Simulation summary

Calculations on the (11-20) surface of RbLaCl4 (R-3m) (7.6 Å film) with PBE yield a γ<sub>surf</sub> of 0.1 J/m^2. With LDA, we obtain for a 2D slab of ordered GeS<sub>0.5</sub>Se<sub>0.5</sub> (P2<sub>1</sub>/m, no. 11) (2 monolayers) a calculated minimum direct energy gap of 1.132 eV. Experiment gives bulk GeS0.5Se0.5 (alloy, Pnma) a smallest direct gap of 1.38 eV (polarised absorption and photoreflectance). Calculations on a thin (010)-oriented layer of CaSb<sub>2</sub> (calcium diantimonide) (around 9 Å in thickness) with PBE (remark: doubtful) yield a DOS within ~0.2 eV of E<sub>F</sub> of 0.492 states/eV per atom. With PBE, we obtain for Zn replacing Li (Zn<sub>Li</sub>) (9-fold site) in ordered Na<sub>1.5</sub>Li<sub>1.5</sub>Bi (P-6m2, no. 187) (x_Zn = 16.7%) a lattice constant a of 5.203 angstrom, a unit-cell parameter c of 9.241 angstrom, a mean dopant–neighbour distance over the 9 closest atoms of 3.251 angstrom and a change in cell volume per atom of 0.839 %. Calculations on a neutral N monovacancy (V<sub>N</sub>) (site 7 of 8) in SnGeSi<sub>4</sub>N<sub>8</sub> (Pm, no. 6) (supercell size: 28 atoms) with PBE (remark: doubtful: the moment doesn't fit the electron count, so bands are partly filled on this k-mesh) yield a net spin magnetization integrated over the cell of 0.621 μB and a maximum site-projected spin moment of 0.120 μB. Calculations on ordered Sn<sub>0.75</sub>Si<sub>0.25</sub>S<sub>2</sub> (C2, no. 5) with r²SCAN+rVV10 yield an electron band mass of 0.44 m_0. With PBE, we obtain for a neutral C-on-Si antisite defect (C<sub>Si</sub>) (site 1 of 3) in SnSi<sub>3</sub>CGe<sub>3</sub> (P3m1, no. 156) (pure-element reservoirs, 32-atom supercell) (remark: doubtful: it includes the strain energy of another functional's geometry) a defect formation enthalpy ΔH<sub>f</sub> of 1.6 eV. With MACE-MPA-0 (machine-learned potential), we obtain for the (100) facet of CoCu<sub>4</sub> (C2/m, no. 12) (7.3 Å slab) a γ<sub>surf</sub> of 1.6 J/m^2.